- beta-iron monoboride (space group Pnma, orthorhombic), +1.6% biaxial strain parallel to (001), zero out-of-plane strain: PBEsol N(E) within ~0.2 eV of E_F 0.819 states/eV per atom, degree of spin polarisation around E_F -72.99 %, maximum local spin moment 1.221 Bohr magnetons, strain energy 8.013 meV per atom, average in-plane stress (tensile positive) 10.53 GPa [experiment: unstrained FeB (Pnma): ordered moment 1.1 μB (for Fe, 4 K, magnetisation)]
- ZrMoN₂ (space group P-3m1, trigonal), +1.5% (11-20) biaxial strain: PET-OMat-S (machine-learned potential) volume per atom 11.4 Å3/atom
- Mg₂ScTa (space group Pmm2, orthorhombic), +2% biaxial strain parallel to (001), zero out-of-plane strain: PBEsol average nearest-neighbor distance 2.946 Å, distance from tantalum to the closest atom in its first coordination shell 2.959 Å, distance from tantalum to the furthest atom in its first coordination sphere 3.201 Å
- Cu₂GaAlO₄ (space group P-3m1, trigonal), +1.2% (10-10) biaxial strain: MACE-MPA-0 (machine-learned potential) volume per atom 11.0 Å3/atom
- hafnium(II) bromide (HfBr₂), two-dimensional (2D) nanosheet: PBEsol E_vac − E_VBM 4.19 eV
- chalcopyrite zinc silicon diarsenide: MS2 volume per atom 21.3 Å3/atom
- La₂FeAlO₆ (space group R-3, rhombohedral), +2.4% [1-100] uniaxial strain, lateral dimensions fixed: PBEsol (remark: doubtful: the cells may be in different spin or electronic states, so their differences needn't come from the stated change) net spin moment 0.50 μ_B/atom
- Zn2GaAl3O8 (space group Cm), +1.5% biaxial strain in the (001) plane: PBE calculated direct band gap 2.053 eV
- CuGaSiO4 (space group Cc): HSE06+D4 calculated direct band gap 2.251 eV
- TiMoN₂ (space group Pmm2, orthorhombic): r²SCAN ρ 7.266 g/cm3, average nearest-neighbor distance 2.146 Å, unit cell dimension a 2.771 Å, b 2.866 Å, cell length c 4.945 Å, mean distance d_avg of the 6 nearest atoms from the Mo site 2.162 Å
- vanadium(IV) telluride (VTe₂) (space group Pa-3, cubic): r²SCAN net spin moment 1.00 μ_B/atom
- Sc₃GaO₆ (space group R3, rhombohedral), +1.5% (11-20) biaxial strain: PBEsol strain energy 4.023 meV per atom, average in-plane stress (tensile positive) 4.051 GPa